First-principles data

vdW-DF3-opt1 predicts that C10H6N4O4 (Fmmm) (pressure: 0.5 GPa) has a theoretical smallest direct gap of 1.788 eV. rev-vdW-DF2 predicts that Sb4S2TeSeCl4 (Cm) (remark: doubtful: it relaxed to a cell whose proportions differ from the given one's by over 8%) has a theoretical Eg of 0.83 eV. DFT (PBEsol) gives Ni3 Pb4 Pt2 (P3m1) (ε_biax = -2.25% in the (0001) plane) a theoretical Eg of 0.00 eV. r²SCAN+rVV10 predicts that Sr2CaCoS6 (P21/c) (on the lattice of Sr2CaIrS6) has a maximum atom-resolved spin moment of 1.106 Bohr magnetons. PET-OMat-S (machine-learned potential) predicts that Co2FeSi (Fm-3m) (+1.5% uniaxial strain along [111]) has a strain-induced change in total energy of 2.120 meV/atom and a σ (uniaxial, tension positive) of 4.030 GPa. r2SCAN meta-GGA gives CaPb2Zr3O9 (Cmmm) (at 4.5 GPa) an atomic volume of 13.9 Å³ per atom. r2SCAN meta-GGA predicts that SiO2 (Cc) (+0.75% biaxial strain in the (001) plane) has an atomic volume of 15.3 Å³ per atom. When unstrained SiO2 (Cc) is measured, the volume is 14.74 Å³/atom (diffraction). ωB97X gives Hg3 S2 Te1 (P63mc) (at the lattice parameters of Cd3S2Te) a theoretical smallest direct gap of 3.485 eV.